tetragonal GaPd$_{2}$SiSr in P4/nmm, tetragonal was studied in optB88-vdW (remark: doubtful: it includes the strain energy of another functional's geometry), where its E$_{form}$ equals -0.74 eV per atom. monoclinic Nb$_{2}$NiPt in P2/m, monoclinic ((2,2) superlattice) was studied in r2SCAN meta-GGA, where its calculated band-gap energy equals 0.00 eV. ZnHg3SeSTe2 in No. 156 (2/2 SL) was studied in MACE-MPA-0+D3(BJ) (machine-learned potential), where its E$_{form}$ equals -0.22 eV per atom. monoclinic CGe$_{4}$Sn in Cm, monoclinic was studied in TASK, where its near-Fermi-level density of states (DOS, window half-width ≈ 0.4 eV) equals 0.085 states/eV per atom. rhombohedral Hf$_{2}$InC (hafnium indium carbide) in R-3m, rhombohedral was studied in DFT (PBEsol), where its near-Fermi-level density of states (DOS, window half-width ≈ 0.4 eV) equals 0.277 states/eV per atom. Within PET-MAD-S 1.6 (machine-learned potential), tetragonal AgCd$_{4}$ in I4/m, tetragonal is found to have an incompressibility of 64 GPa. Within DFT (PBEsol), orthorhombic FeNiTa$_{3}$ in Cmmm, orthorhombic ((1,1) superlattice) is found to have a mean atomic volume of 14.9 Å^3/atom. Within DFT (PBEsol), delta-WN in P-6m2 is found to have a mean atomic volume of 10.1 Å^3/atom. In the lab, it shows a volume of 10.23 Å³/atom (diffraction). monoclinic PbSSeSn in Cm, monoclinic was studied in rev-vdW-DF2, where its mean atomic volume equals 26.7 Å^3/atom. Within HSEsol, trigonal Cu$_{2}$LiP$_{2}$Y in P-3m1, trigonal is found to have a near-Fermi-level density of states (DOS, window half-width ≈ 0.4 eV) of 0.045 states/eV per atom. Within DFT (PBEsol), BaSrCd2Bi2H2 in P21/m (2 + 2 superlattice) is found to have a mean atomic volume of 24.1 Å^3/atom. Within r2SCAN meta-GGA, MgCu2SnSe2S2 in P222 (2 + 2 superlattice) is found to have a mean atomic volume of 22.2 Å^3/atom. Within r2SCAN meta-GGA, Zn2Sn2Ge2P2BiAs in P1 (1 + 1 superlattice) is found to have a near-Fermi-level density of states (DOS, window half-width ≈ 0.4 eV) of 0.114 states/eV per atom. hexagonal tantalum diboride was studied in HSE06 hybrid DFT, where its calculated band-gap energy equals 0.00 eV. When it is measured, the band gap is 0 eV (metallic, no gap). Rh6FeIr in P-6m2 (1 + 1 superlattice) was studied in r2SCAN meta-GGA, where its magnetization M equals 0.65 μB per atom. Ag2ScInS4 in I-4 (1 + 1 superlattice) was studied in HSE06 hybrid DFT, where its average electron effective mass equals 0.37 m_e. rhombohedral InNaSe$_{2}$ in R-3m, rhombohedral was studied in PET-OMat-S (machine-learned potential), where its mean atomic volume equals 25.0 Å^3/atom. Experiment gives InNaSe2 (R-3m) a volume of 23.79 Å³/atom (diffraction). Within DFT (PBEsol), AlB2-type lutetium diboride in P6/mmm, hexagonal is found to have a near-Fermi-level density of states (DOS, window half-width ≈ 0.4 eV) of 0.283 states/eV per atom, a polycrystalline shear modulus in the Voigt-Reuss-Hill approximation of 185.0 GPa, a VRH Young's modulus of 417.8 GPa, an elastic stiffness constant C$_{11}$ of 453.6 GPa, an elastic stiffness constant C$_{12}$ of 45.98 GPa and an elastic stiffness constant C$_{13}$ of 84.21 GPa. Within r2SCAN+D3(BJ), a sheet of BiHfTe (bilayer, one layer rotated by 180°, Te directly above Hf) is found to have a unit cell dimension a of 3.744 Å, a ⟨d$_{NN}$⟩ of 2.905 Å, a vertical distance between the top and bottom atoms of 11.41 Å and an interlayer separation d (center to center) of 7.405 Å. orthorhombic CoCu$_{2}$ in Cmcm, orthorhombic was studied in DFT (PBEsol), where its magnetization M equals 0.51 μB per atom. Within r2SCAN meta-GGA, In2BiAs in P-4m2 is found to have a calculated band-gap energy of 0.00 eV. ramsdellite titanium dioxide was studied in rigid-ion Morse (force field), where its mean atomic volume equals 11.4 Å^3/atom. In the lab, TiO2 (Pnma) shows a volume of 11.43 Å³/atom (diffraction). trigonal AlBGa$_{2}$P$_{3}$Sb in P3m1, trigonal ((2,2) superlattice) was studied in DFT (PBEsol), where its mean atomic volume equals 19.7 Å^3/atom. NpAl2 in P6/mmm was studied in HSE06 hybrid DFT, where its near-Fermi-level density of states (DOS, window half-width ≈ 0.4 eV) equals 0.529 states/eV per atom, its DOS spin polarization near E$_{F}$ equals 15.05 % and its highest spin moment of any atom equals 3.802 μB. As measured, NpAl2 (Fd-3m) has an ordered moment of 1.5 μB (polycrystal, for Np, neutron diffraction).